Calculated properties

When Ga3AlAs4 [Amm2] is calculated with GLLB-SC, the calculated Eg is 1.23 eV. In experiments on Ga0.75Al0.25As (alloy, F-43m), the band gap is 1.81 eV (film, 300 K, direct, reflectivity).
We ran HSE06@PBE on a sheet of Bi2Sb2Te3Se3 (-0.8% biaxial strain in its plane) and found that its calculated Eg is 0.80 eV.
We ran PBE on Ta2MnB2 [P4/mbm] and found that its net magnetization is 0.11 Bohr magnetons per atom.
When Ga2InBAs4 [Pm] is calculated with PET-OMAD-S (machine-learned potential), the Hill shear modulus is 38.78 GPa, the isotropic Young's modulus in the Voigt–Reuss–Hill (VRH) scheme is 98.02 GPa, the Voigt-Reuss-Hill Poisson ratio ν_VRH is 0.264, the empirical-model Hv is 5.855 GPa, the longitudinal wave speed cL in a polycrystal is 4.708 km/s and the speed of sound (shear waves, polycrystal) is 2.666 km/s.
When CoNiF4 [Cmmm] ((001) plane strained biaxially by +3.6%) is calculated with MACE-MPA-0 (machine-learned potential), the V/N is 12.4 Å³ per atom.
We ran LDA on Sr2CuCl4I2 [I4/mmm] (at 4.5 GPa) and found that its V/N is 26.6 Å³ per atom.
When FeNiSi4 [R-3m] is calculated with PBE, the ΔHf is -0.37 eV atom⁻¹.
We ran rVV10 on ordered W0.5Mo0.5Se2 [P-6m2] and found that its ΔHf is -0.52 eV atom⁻¹.
When Ba2N [R-3m] is calculated with TPSS (remark: doubtful: it includes the strain energy of another functional's geometry), the ΔHf is -0.50 eV atom⁻¹.
When ThCu2 [P6/mmm] is calculated with r²SCAN+rVV10, the density of electronic states g(E) within roughly 0.2 eV on either side of the Fermi level is 0.634 states/eV per atom and the average electron speed at the Fermi level is 4.373 10⁵ m/s.
We ran PBEsol on NaSn2As2 [R-3m] and found that its ΔHf is -0.25 eV atom⁻¹.
When α-Ti [P63/mmc] (-2.4% biaxial strain in the (0001) plane, other dimensions held) is calculated with PBE, the wavenumber of the lowest-lying optical phonon at the Brillouin zone centre (negative if imaginary) is 127.0 cm-1.
We ran PBEsol on K3Sb2Cl9 [P321] ((0001) plane strained biaxially by +3%) and found that its me* is 0.90 m₀.
When FeNi3 [Cmmm] (in the PdNi3 lattice) is calculated with PW91, the density of electronic states g(E) within roughly 0.2 eV on either side of the Fermi level is 1.121 states/eV per atom, the average electron speed at the Fermi level is 2.712 10⁵ m/s, the spin polarization P close to the Fermi level is -72.08 % and the largest local spin magnetic moment μ_spin is 2.838 μ_B. When unstrained FeNi3 (Pm-3m) is measured, the ordered moment is 3 μB (for Fe, ordered alloy, approximate value, neutron scattering).
We ran PBE on SrAl4 [I4/mmm] (uniaxially strained by +3% along [001], zero transverse strain) and found that its wavenumber of the lowest-lying optical phonon at the Brillouin zone centre (negative if imaginary) is 69.93 cm-1.
When paraelectric SrBi2Ta2O9 [I4/mmm] (at 2 GPa) is calculated with r2SCAN, the volumetric strain is -1.510 %.
We ran rev-vdW-DF2 on MnZrO2Br2 [Pmm2] and found that its me* is 1.93 m₀.
When Sr2TiRuO6 [I4/m] (-1% biaxial strain in the (110) plane) is calculated with PBE, the c lattice constant is 7.809 Å, the D_calc is 5.779 g/cm^3, the mean nearest-neighbour distance is 2.102 Å, the shortest bond length from O to its first coordination sphere is 1.939 Å, the maximum distance from O to its first-shell neighbors is 1.992 Å and the strain component in the direction normal to (110) is 0.677 %.
We ran optB88-vdW on BiNbAs2Cl2 [P-6m2] and found that its ΔHf is -0.27 eV atom⁻¹.
When NaAgSe [P4/nmm] is calculated with r²SCAN+rVV10, the V/N is 21.2 Å³ per atom.
When BeAl2P2S [P-6m2] is calculated with PBE, the ΔHf is -0.31 eV atom⁻¹.
When alpha-MoSi2 [I4/mmm] (+1.5% biaxial strain in the (110) plane) is calculated with PBE, the wavenumber of the lowest-lying optical phonon at the Brillouin zone centre (negative if imaginary) is 239.9 cm-1.
We ran r²SCAN+D3(BJ) on MnC2O6 [P21/c] (nonmagnetic calculation) and found that its V/N is 13.1 Å³ per atom. In the lab, MnC2O6 (C2/c) shows a volume of 14.68 Å³/atom (diffraction).
We ran PBEsol on Ca3SeTe2 [P-6m2] and found that its ΔHf is -1.70 eV atom⁻¹.